formula  symmetry  system  theory  remark  result  measured
ScPt$_{2}$Sn  P6$_{3}$/mmc, No. 194  -  r²SCAN  -  V/N 19 Å^3/atom  ScPt2Sn (Fm-3m): volume = 17.28 Å³/atom (diffraction)
BaSrPdGa  R3m, No. 160  -  PET-OMAD-S (machine-learned potential)  -  V/N 36 Å^3/atom  -
ordered Sn$_{0.5}$Ge$_{1.5}$C  P3m1, No. 156  at 7.5 GPa  HSE06  -  softest optical mode frequency at q = 0 (negative if unstable) 56.74 cm⁻¹  -
stannite Cu$_{2}$HgGeS$_{4}$  I$\bar{4}$2m, No. 121  -  r²SCAN  -  lattice constant a 5.507 Å; lattice parameter c 10.49 Å; calculated density 5.515 g/cm^3; avg. NN distance r$_{NN}$ 2.304 Å; minimum first-shell coordination distance d$_{min}$ of S 2.254 Å; largest S–ligand distance in the first coordination shell 2.567 Å  a = 5.49, c = 10.55 Å (stannite, 300 K), density = 5.5339 g/cm³ (low-temperature tetragonal, calculated from X-ray cell)
beta-SrBr2  Fm-3m  -  optB88-vdW  without LO-TO splitting  highest-frequency Γ mode without LO–TO splitting 118 cm⁻¹  -
SnNBr  P4/nmm, No. 129  -  PBEsol  -  calculated density 5.852 g/cm^3; avg. NN distance r$_{NN}$ 2.500 Å; lattice constant a 3.767 Å; lattice parameter c 8.505 Å; ⟨d$_{NN}$⟩ (Sn site, 4-fold coordination) 2.163 Å  -
Pt$_{2}$AgGa$_{2}$  P$\bar{3}$m1, No. 164  on the lattice of Pt2ZnGa2  TM  -  mean density of states in a window of roughly ±0.2 eV centred on E$_{F}$ 0.327 states/eV per atom  -
NbCoPd  Imm2, No. 44  -  r²SCAN  -  softest optical mode frequency at q = 0 (negative if unstable) 145.1 cm⁻¹  -
MgLaScCd  F-43m  -  vdW-DF2  -  computed VBM–CBM gap 0.0 eV  -
FrRuF6  R-3  -  SCAN+rVV10  doubtful  electron effective mass 4.61 mₑ  -
AcHgO$_{6}$I  P312, No. 149  +2% biaxial strain in the (10-10) plane  HSE06  -  computed VBM–CBM gap 3.0 eV  -
RbK2ReO4  I-4  -0.8% biaxial strain in the (001) plane  HSE06  without LO-TO splitting  highest-frequency Γ mode without LO–TO splitting 884 cm⁻¹  -